First-principles data

With r2SCAN, we obtain for orthorhombic NaO₇V₃ (Pnma, no. 62) a theoretical band gap E_g of 0.56 eV. With rev-vdW-DF2, we obtain for beta-GaSe (P63/mmc) a theoretical band gap E_g of 0.68 eV. In the lab, it shows a band gap of 1.94 eV (photoconductivity onset). With HSE06, we obtain for triclinic CrLa₂MgO₆ (P1̄, no. 2) a theoretical band gap E_g of 2.45 eV. Calculations on monoclinic HfMg₁₆O₃₂Ti₇ (C2, no. 5) with r²SCANh yield a theoretical band gap E_g of 4.96 eV. With r2SCAN, we obtain for CuRhS4 (P21/c) a theoretical band gap E_g of 0.00 eV. Calculations on monoclinic BiSb₂Se₂ (C2/m, no. 12) with HSE06 yield a theoretical band gap E_g of 0.39 eV. With r2SCAN, we obtain for trigonal Bi₂O₆Sr (P3̄1m, no. 162) a theoretical band gap E_g of 1.75 eV. In experiments on it, the optical gap is 1.93 eV (diffuse reflectance). With r²SCANh, we obtain for cubic As₂₇Ga₂₆Re (F4̄3m, no. 216) a theoretical band gap E_g of 0.94 eV. With HSE06, we obtain for orthorhombic AlCuSeTe (I2₁2₁2₁, no. 24) a theoretical band gap E_g of 1.83 eV. Calculations on MgGa2SiN4 (Pmn21) with HSE06 yield a theoretical band gap E_g of 4.48 eV. With r²SCAN+rVV10, we obtain for TaMo (Pm-3m) a theoretical band gap E_g of 0.00 eV. Calculations on cubic SeTe₇Zn₈ (F4̄3m, no. 216) with HSE06 yield a theoretical band gap E_g of 1.87 eV. With r²SCAN+rVV10, we obtain for tetragonal O₄PbTi (P4/n, no. 85) a theoretical band gap E_g of 2.11 eV. With HSE06, we obtain for monoclinic CaLu₂Te₄ (P2/m, no. 10) a theoretical band gap E_g of 1.30 eV. With HSE06, we obtain for BiScO3 (R3c) a theoretical band gap E_g of 4.29 eV. Calculations on monoclinic magnesium metaborate (C2/c, no. 15) with r2SCAN yield a theoretical band gap E_g of 7.66 eV. Calculations on Mg2GeO4 (Pnma) with DD-RSH-CAM with spin-orbit coupling yield a theoretical band gap E_g of 7.62 eV. Measurements on Mg2GeO4 (spinel, Fd-3m) find an optical gap of 5.1 eV (film, spectroscopic ellipsometry). With HSE06, we obtain for monoclinic N₃Rb₃Tc (P2₁/c, no. 14) a theoretical band gap E_g of 2.24 eV. Calculations on cubic HfRu₂Ti (Fm3̄m, no. 225) with r2SCAN yield a theoretical band gap E_g of 0.00 eV. With HSE06, we obtain for trigonal Cd₅SeTe₄ (P3m1, no. 156) a theoretical band gap E_g of 1.17 eV. In experiments on Cd5SeTe4 (alloy, F-43m), the band gap is 1.43 eV (photoluminescence). With G0W0 with spin-orbit coupling, we obtain for orthorhombic Ag₂Cs₂Te₄Ti (C222, no. 21) a theoretical band gap E_g of 1.98 eV. With HSE06, we obtain for tetragonal N₂Pb₃Sr₇ (I4/mmm, no. 139) a theoretical band gap E_g of 0.00 eV. Calculations on orthorhombic LuO₃Sm (Pnma, no. 62) with r2SCAN (remark: 4f levels left out) yield a theoretical band gap E_g of 5.01 eV. With HSE06, we obtain for rhombohedral GeS₄Sr₃ (R3m, no. 160) a theoretical band gap E_g of 1.91 eV. Calculations on PbZrF6 (C2/m) with G0W0 with spin-orbit coupling yield a theoretical band gap E_g of 7.64 eV. With HSE06, we obtain for orthorhombic Pt₁₅Se₁₆W (Fmm2, no. 42) a theoretical band gap E_g of 0.45 eV. With HSE06, we obtain for tetragonal GeHg₂Te₄ (I4̄2m, no. 121) a theoretical band gap E_g of 1.15 eV. When GeHg2Te4 (I-4) is measured, the band gap is 0.4 eV (polycrystal, Goldsmid-Sharp estimate from the measured Seebeck maximum). Calculations on triclinic Bi₂Br₇Rb (P1̄, no. 2) with HSE06 yield a theoretical band gap E_g of 3.70 eV. With HSE06, we obtain for CuAu-type As₂GaIn a theoretical band gap E_g of 0.62 eV. As measured, Ga0.5In0.5As (alloy) has a band gap of 0.8 eV (polycrystal, 100 K, direct, n = 5e16 to 2.5e18 cm-3, photoconductivity). Calculations on trigonal zirconium tungsten molybdate (P3m1, no. 156) with r²SCAN+D4 yield a theoretical band gap E_g of 3.76 eV. Calculations on rhombohedral GaMg₂O₆Sb (R3, no. 146) with HSE06 yield a theoretical band gap E_g of 5.06 eV. Calculations on β-zirconium molybdate with HSEsol yield a theoretical band gap E_g of 4.46 eV.